SrO2 (I4/mmm): theory against experiment

### Lattice constant c
| source | value | notes |
|---|---|---|
| HSE06 | 6.701 Å | calculated |
| r2SCAN | 6.674 Å | calculated |
| LAK | 6.709 Å | calculated |
| r2SCAN+rVV10 | 6.626 Å | calculated |
| revPBE | 7.044 Å | calculated |
| SCAN | 6.652 Å | calculated |
| LDA | 6.463 Å | calculated |
| rVV10 | 6.727 Å | calculated |
| r2SCAN+D3 | 6.635 Å | calculated |
| PBE | 6.819 Å | calculated |
| PBEsol | 6.616 Å | calculated |
| vdW-DF3-opt2 | 6.666 Å | calculated |
| PBE0 | 6.688 Å | calculated |
| AM05 | 6.679 Å | calculated |
| experiment | 6.59 Å | CaC2 type |

### Highest zone-center phonon (calculated without LO-TO splitting)
| source | value | notes |
|---|---|---|
| r2SCAN+rVV10 | 935.3 cm⁻¹ | calculated |
| PBEsol | 936.4 cm⁻¹ | calculated |
| r2SCANh | 958 cm⁻¹ | calculated |
| PET-OMAD-S (machine-learned potential) | 912.6 cm⁻¹ | calculated |
| r2SCAN | 928 cm⁻¹ | calculated |
| PBE+D3(BJ) | 902.9 cm⁻¹ | calculated |
| PBE | 888.9 cm⁻¹ | calculated |
| r2SCAN0 | 1001 cm⁻¹ | calculated |
| MACE-MPA-0 (machine-learned potential) | 876.3 cm⁻¹ | calculated |
| PBE0 | 978 cm⁻¹ | calculated |
| experiment | 865 cm⁻¹ | powder, Raman |

### Lattice constant a
| source | value | notes |
|---|---|---|
| BLYP | 3.602 Å | calculated |
| HSE06 | 3.538 Å | calculated |
| vdW-DF2 | 3.617 Å | calculated |
| revPBE+D3 | 3.548 Å | calculated |
| LDA | 3.475 Å | calculated |
| PBEsol | 3.516 Å | calculated |
| PBE0 | 3.537 Å | calculated |
| PBE+D3 | 3.54 Å | calculated |
| SCAN | 3.525 Å | calculated |
| PBE | 3.566 Å | calculated |
| HSEsol | 3.502 Å | calculated |
| r2SCAN | 3.538 Å | calculated |
| vdW-DF3-opt2 | 3.531 Å | calculated |
| rev-vdW-DF2 | 3.538 Å | calculated |
| experiment | 5.03 Å | CaC2 type, larger face-centred tetragonal cell |

### Volume
| source | value | notes |
|---|---|---|
| revTPSS | 13.98 Å³/atom | calculated |
| HSE06+D3 | 13.46 Å³/atom | calculated |
| HSE06 | 13.98 Å³/atom | calculated |
| MACE-MPA-0 (machine-learned potential) | 14.76 Å³/atom | calculated |
| PBE | 14.43 Å³/atom | calculated |
| r2SCAN | 13.92 Å³/atom | calculated |
| LDA | 13.08 Å³/atom | calculated |
| PBE0 | 13.95 Å³/atom | calculated |
| MACE-MPA-0+D3(BJ) (machine-learned potential) | 14.4 Å³/atom | calculated |
| PBE+D3(BJ) | 14.03 Å³/atom | calculated |
| PBEsol | 13.63 Å³/atom | calculated |
| vdW-DF2 | 15.06 Å³/atom | calculated |
| r2SCANh | 13.82 Å³/atom | calculated |
| B3LYP | 14.45 Å³/atom | calculated |
| experiment | 13.76 Å³/atom | diffraction |

### Density
| source | value | notes |
|---|---|---|
| HSEsol | 4.94 g/cm³ | calculated |
| r2SCAN+U | 4.76 g/cm³ | calculated |
| HSE06 | 4.73 g/cm³ | calculated |
| PBE | 4.572 g/cm³ | calculated |
| rev-vdW-DF2 | 4.74 g/cm³ | calculated |
| r2SCANh | 4.79 g/cm³ | calculated |
| r2SCAN0 | 4.84 g/cm³ | calculated |
| r2SCAN+U+rVV10 | 4.83 g/cm³ | calculated |
| PBEsol | 4.825 g/cm³ | calculated |
| PBE0 | 4.75 g/cm³ | calculated |
| MS2 | 4.74 g/cm³ | calculated |
| r2SCAN | 4.76 g/cm³ | calculated |
| r2SCAN+rVV10 | 4.83 g/cm³ | calculated |
| experiment | 4.78 g/cm³ | tetragonal, 298 K |
| experiment | 4.7 g/cm³ | tetragonal |
| experiment | 4.71 g/cm³ | tetragonal, X-ray density |

### Formation energy
| source | value | notes |
|---|---|---|
| the learned potential PET-MAD, at its own relaxed structure and not DFT's | -2.108 eV/atom | calculated |
| r2SCAN+U | -2.187 eV/atom | calculated |
| PET-OMat (a learned potential that was trained on PBE), at its own relaxed structure and not DFT's | -1.879 eV/atom | calculated |
| PBE | -1.874 eV/atom | calculated |
| vdW-DF2 | -2.226 eV/atom | calculated |
| r2SCAN | -2.088 eV/atom | calculated |
| PBE0 | -1.924 eV/atom | calculated |
| MACE-MPA-0 (machine-learned potential) | -2.061 eV/atom | calculated |
| PBEsol | -1.983 eV/atom | calculated |
| PBE+D3 | -2.07 eV/atom | calculated |
| vdW-DF3-opt2 | -2.133 eV/atom | calculated |
| HSE06 | -1.903 eV/atom | calculated |
| vdW-DF-cx | -2.06 eV/atom | calculated |
| SCAN | -2.106 eV/atom | calculated |
| experiment | -633.4 kJ/mol, or -2.188 eV/atom | formation enthalpy, 298 K |
| experiment | -633.6 kJ/mol, or -2.189 eV/atom | formation enthalpy, 298 K, Kubaschewski thermochemical tables |
| experiment | -156.4 kcal/mol, or -2.261 eV/atom | formation enthalpy, single crystal, 298 K |
| experiment | -641.42 kJ/mol, or -2.216 eV/atom | formation enthalpy, 298 K |